compound, symmetry, case, lab value, theory, result
Ga₂TeSe, P3̄m1, under an applied pressure of 4 GPa, "GaTe0.5Se0.5 (alloy, monoclinic, C2/m): band gap 1.8 eV (nanostructure, photoluminescence)", HSE12s, calculated minimum vertical band gap 1.141 eV
C₁₆Co₂F₂₄S₈, P1̄, -, -, hybrid DFT (HSE06), calculated minimum vertical band gap 1.596 eV
Mg2ZrTiO6, R3, +1% biaxial strain in the (11-20) plane, -, DFT-PBEsol, calculated minimum vertical band gap 3.680 eV
Ti₂ZrBa₃O₉, Pmm2, -, -, hybrid DFT (HSE06), calculated minimum vertical band gap 4.008 eV
Zn₃MgSe₂Te₂, Pmm2, -, -, DFT-PBEsol, calculated minimum vertical band gap 1.114 eV
BI3, P63/m, at 8 GPa, -, DFT (r2SCAN), calculated minimum vertical band gap 2.090 eV
ScInS2, R3m, -, -, vdW-DF2, calculated minimum vertical band gap 1.619 eV
Ruddlesden-Popper barium orthostannate, -, +1.5% shear deformation between [110] and [001], -, DSH, calculated minimum vertical band gap 5.974 eV
Ga₆AsSb₅, C222, -, -, GW (G₀W₀@r2SCAN), calculated minimum vertical band gap 0.895 eV
C₂₈H₂₂O₂S₄, P2₁/c, under an applied pressure of 4 GPa, -, DD-r2SCANH, calculated minimum vertical band gap 2.063 eV
ZnMgSe₂, I4̄2d, -, -, PBEsol0, calculated minimum vertical band gap 3.623 eV
MoSeTe, Cm, -, -, DFT (LDA), calculated minimum vertical band gap 0.906 eV
BiMgRbCl₆, P312, under an applied pressure of 3 GPa, -, DFT (LDA), calculated minimum vertical band gap 3.695 eV
MgGeO₃ (magnesium metagermanate), P2₁/m, -, "MgGeO3 (Pbca): optical gap 5.68 eV (polycrystal, 295 K, diffuse reflectance)", rev-vdW-DF2, calculated minimum vertical band gap 3.168 eV
InAlLa₂O₆, R3̄, -, -, vdW-DF-cx, calculated minimum vertical band gap 4.084 eV
HP1-SiS2, P21/c, -, -, HSE06+D3, calculated minimum vertical band gap 4.528 eV; hole effective mass m_h* harmonically averaged over directions 1.563 m0